Computed values

Calculations on low-cristobalite AlO$_4$P [C222$_1$] with r2SCAN0 yield a volume of 14.9 Å³ per atom. When AlO4P (P3221) is measured, the volume is 12.88 Å³/atom (298 K, diffraction). With r2SCAN+rVV10, we obtain for Ir$_3$S$_4$Sb [Cc] a volume of 16.9 Å³ per atom. With r2SCAN+rVV10, we obtain for BaScS2Cl [Pnma] a volume of 24.2 Å³ per atom. With DFT (r2SCAN), we obtain for ILiMnO$_6$ [R$\bar{3}$] a volume of 11.8 Å³ per atom. Calculations on OSr [P6$_3$/mmc] with hybrid DFT (HSE06) yield a volume of 17.0 Å³ per atom. Experimentally, OSr (Fm-3m) has a volume of 17.18 Å³/atom (diffraction). Calculations on pyrochlore NaO$_3$Sb with DFT-PBE yield a volume of 14.0 Å³ per atom. When it is measured, the volume is 13.27 Å³/atom (diffraction). Calculations on Nb$_4$Se$_4$Ta [I4/m] with r2SCAN+rVV10 yield a volume of 18.7 Å³ per atom. Calculations on Mn$_2$PbSb [P$\bar{6}$m2] with DFT (r2SCAN) yield a volume of 22.3 Å³ per atom. With r2SCAN+D3, we obtain for CaF$_2$·6H$_2$O [P321] a volume of 7.5 Å³ per atom. Calculations on Cs2Na2PbTe4 [P42/mcm] with DFT (r2SCAN) yield a volume of 45.3 Å³ per atom. With DFT-PBE, we obtain for NbFeAs [P-62m] (no spin) a volume of 14.1 Å³ per atom. With DFT (r2SCAN), we obtain for TlAu3S2 [P-3m1] a volume of 26.1 Å³ per atom. Calculations on CdSiTe$_4$Zn [I$\bar{4}$] with HSEsol yield a volume of 31.5 Å³ per atom. With r2SCAN+rVV10, we obtain for ClCrS [F$\bar{4}$3m] a volume of 20.1 Å³ per atom. Calculations on LaHCl2 [P63/mmc] with rev-vdW-DF2 yield a volume of 22.5 Å³ per atom. Calculations on F$_4$MgSr [Cmc2$_1$] with hybrid DFT (HSE06) yield a volume of 13.5 Å³ per atom. As measured, F4MgSr (P21) has a volume of 13.31 Å³/atom (298 K, diffraction). With DFT-PBE, we obtain for CePt$_5$Sb [R$\bar{3}$] a volume of 18.8 Å³ per atom. Experiment gives it a volume of 18.37 Å³/atom (293 K, diffraction). With DFT (r2SCAN), we obtain for CFe$_6$Mn$_4$ [Cmmm] a volume of 12.0 Å³ per atom. With DFT (r2SCAN), we obtain for Li$_2$PPt [P6$_3$/mmc] a volume of 14.8 Å³ per atom. With DFT (r2SCAN), we obtain for RbKGa3 [No. 139] a volume of 28.4 Å³ per atom. With hybrid DFT (HSE06), we obtain for CaAc2HfO6 [R3] a volume of 15.4 Å³ per atom. Calculations on Cu$_3$Te$_2$ [R$\bar{3}$m] with rev-vdW-DF2 yield a volume of 19.8 Å³ per atom. With r2SCAN+rVV10, we obtain for hexagonal CsF$_3$Mn [P6$_3$/mmc] a volume of 16.5 Å³ per atom. With DFT (r2SCAN), we obtain for AgNaSe [P4/nmm] a volume of 21.7 Å³ per atom.